ZrV2CN2 (space group P3m1), (11-20) surface, 6.1 Å film by PW91 -> near-Fermi-level density of states (DOS, window half-width ≈ 0.2 eV) 0.498 states/eV per atom
orthorhombic MoO3, 2D form, 1 layer by LDA -> VBM depth below vacuum 8.56 eV [lab value: MoO3 (Pnma): ionisation energy = 9.5 eV]
rutile GeO2 (space group P42/mnm, no. 136), (110) surface, 9.5 Å film by r2SCAN -> conduction band minimum below the vacuum level 6.35 eV
NbWSn2S8 (space group Cm, no. 8) by PBE+D3(BJ) -> near-Fermi-level density of states (DOS, window half-width ≈ 0.4 eV) 0.366 states/eV per atom
beta-Sn3N4 (space group P63/m, no. 176), (0001) surface, 6.9 Å film by PBE -> conduction band minimum below the vacuum level 5.55 eV
rock-salt NaF (space group Fm-3m), Co substituting for Na, 1 in 16 by PBE (remark: doubtful) -> energy of substitution 4.97 eV
InAlP2 (space group R3m), (11-20) surface, 8.0 Å film by r2SCAN+rVV10 -> VBM depth below vacuum 5.75 eV
sphalerite-type CdTe, (110) surface, 11.5 Å film by r2SCAN -> VBM depth below vacuum 5.48 eV [lab value: ionisation energy = 5.8 eV ((110) face)]